GFN1-xTB (tight binding) run on AsIn4NP2 [Pmm2, orthorhombic] finished: Debye temperature from elastic constants = 198.2 K
GFN1-xTB (tight binding) run on hexagonal diamond Si [P63/mmc, hexagonal], +3% biaxial (10-10) strain at constant perpendicular cell length finished: theoretical band-gap energy = 0.4 eV [measured: unstrained Si (4-layer polytype, P63/mmc): band gap 1.2 eV (optical transmission)]
PBEsol run on B2 RuAl [Pm-3m] finished: V/N = 13 Å3/atom [measured: volume 13.39 Å³/atom (diffraction)]
r2SCAN run on NbWRuC3 [Amm2] finished: room-temperature resistivity = 50 micro-ohm cm
HISS run on Ga2S2Se [Imm2, orthorhombic] finished: theoretical lowest direct band-gap energy E_dir = 2.260 eV
PBEsol run on CoGaGe [F-43m] finished: mean density of states in a window of roughly ±0.2 eV centred on EF = 0.643 states/eV per atom, average band velocity magnitude at EF = 5.933 10⁵ m/s, VRH shear modulus G = 44.94 GPa, Hill-averaged Young's modulus = 121.8 GPa, elastic constant C11 = 190.8 GPa, elastic constant C12 = 114.2 GPa
LDA run on AgCuSn [I4/mmm, tetragonal] finished: mean density of states in a window of roughly ±0.2 eV centred on EF = 0.310 states/eV per atom, VRH shear modulus G = 22.44 GPa, Hill-averaged Young's modulus = 62.68 GPa, elastic constant C11 = 136.0 GPa, elastic constant C12 = 62.15 GPa, elastic constant C13 = 89.17 GPa
SOGGA run on Ag6Au2CdZn3 [C2/m, monoclinic] finished: mean density of states in a window of roughly ±0.4 eV centred on EF = 0.271 states/eV per atom
WC run on NbRu6Si4W [I4/mmm, tetragonal] finished: theoretical band-gap energy = 0.0 eV
HISS run on La3S2Se [P-3m1, trigonal] finished: theoretical band-gap energy = 0.0 eV
PBEsol run on AgCuScSn [F-43m, cubic] finished: lowest zone-center optical phonon frequency (negative if imaginary) = 105.7 1/cm
SevenNet-0 (machine-learned potential) run on Nb2Ta [P4/mmm, tetragonal] finished: highest Γ-point phonon frequency of the simulation cell = 145.2 1/cm
HSE06 run on CSi3 [Pmn21, orthorhombic], (100) biaxial strain, ε = -0.5% finished: mean density of states in a window of roughly ±0.2 eV centred on EF = 0.040 states/eV per atom
HSE06 run on MoPdZr2 [Fm-3m, cubic] finished: theoretical band-gap energy = 0.0 eV
mBEEF run on AsBrSr2 [R-3m, rhombohedral] finished: theoretical lowest direct band-gap energy E_dir = 2.276 eV
HSE06 run on AuF6Ru [R-3, rhombohedral] (remark: not the ground state) finished: lowest zone-center optical phonon frequency (negative if imaginary) = 44.11 1/cm
PBEsol run on Ga5In3P8 [P3m1, trigonal] finished: K0 = 76 GPa
r2SCAN run on PTi [R3m, rhombohedral] finished: V/N = 16 Å3/atom
PBEsol run on rhombohedral Al4C3 [R-3m], -1% biaxial strain in the (10-10) plane finished: V/N = 11 Å3/atom [measured: unstrained Al4C3 (R-3m): volume 11.42 Å³/atom (diffraction)]
HSE06 run on Mg2SSe [I-42d, tetragonal] finished: theoretical lowest direct band-gap energy E_dir = 3.986 eV
optB88-vdW run on Sr2PoS [P4/mmm] finished: V/N = 34 Å3/atom
HSE06 run on O2TiV3Zr2 [Imm2, orthorhombic] (remark: doubtful: the cell and its end members may not have kept one structure) finished: mixing enthalpy with respect to Cmmm ZrTi2O and Cmmm ZrV2O = 45.47 meV atom⁻¹
SevenNet-l3i5 (machine-learned potential) run on Au4Pd3 [I4/mmm, tetragonal] finished: VRH shear modulus G = 27.67 GPa, Hill-averaged Young's modulus = 77.61 GPa, elastic constant C11 = 175.7 GPa, elastic constant C12 = 94.53 GPa, elastic constant C13 = 125.6 GPa, elastic constant C33 = 154.6 GPa
PET-OMAD-S+D3(BJ) (machine-learned potential) run on GaN, [11-20], [1-100] shear strain component = +6.75% finished: average lattice thermal conductivity at 300 K = 205.1 W m⁻¹ K⁻¹, in-plane (⊥ c) lattice thermal conductivity at 300 K = 206.8 W m⁻¹ K⁻¹, c-axis lattice thermal conductivity at 300 K = 201.5 W m⁻¹ K⁻¹, orientation-averaged phonon thermal conductivity at 300 K for isotopically pure material = 266.6 W m⁻¹ K⁻¹ [measured: GaN (P63mc): thermal conductivity 2 W/(cm K) (single crystal, 1e+18 carriers per cm³, in the basal plane, 298 K, n-type, laser flash); unstrained GaN (P63mc): thermal conductivity 200 W/(m K) (approximate), thermal conductivity 200 W/(m K) (along c)]
LDA run on VSb2 [I4/mcm] finished: mean density of states in a window of roughly ±0.2 eV centred on EF = 0.838 states/eV per atom
PBEsol on HSE06 bands + spin-orbit coupling run on α-MoTe2, +1% uniaxial strain parallel to [11-20] finished: electron mobility averaged over all directions at 300 K = 133.4 cm² V⁻¹ s⁻¹, μn (∥ stress, 300 K) = 120.5 cm² V⁻¹ s⁻¹, average electron mobility perpendicular to the stress at 300 K = 139.8 cm² V⁻¹ s⁻¹, isotropically averaged hole mobility (T = 300 K) = 81.22 cm² V⁻¹ s⁻¹, longitudinal hole mobility μh (along the stress, T = 300 K) = 101.7 cm² V⁻¹ s⁻¹, average hole mobility perpendicular to the stress at 300 K = 70.97 cm² V⁻¹ s⁻¹
r2SCAN run on O4SiTi [P63mc, hexagonal] finished: electron effective mass m* = 2.95 m_0
PBEsol run on Zr2Fe2Al [Immm], -3% uniaxial strain along [100] finished: V/N = 16 Å3/atom
MACE-MPA-0 (machine-learned potential) run on Al2AuTi3 [P4/mmm, tetragonal] finished: V/N = 16 Å3/atom
LDA run on TiSi2-type Ge2Ti, (100) biaxial strain, ε = -1% (remark: without LO-TO splitting) finished: ω_max(Γ) = 338 1/cm
PBEsol run on Nb3Mo [Cmcm] finished: V/N = 17 Å3/atom
r2SCAN run on NaCuGa2O4 [P-6m2] finished: ΔEf = -1.6 eV atom⁻¹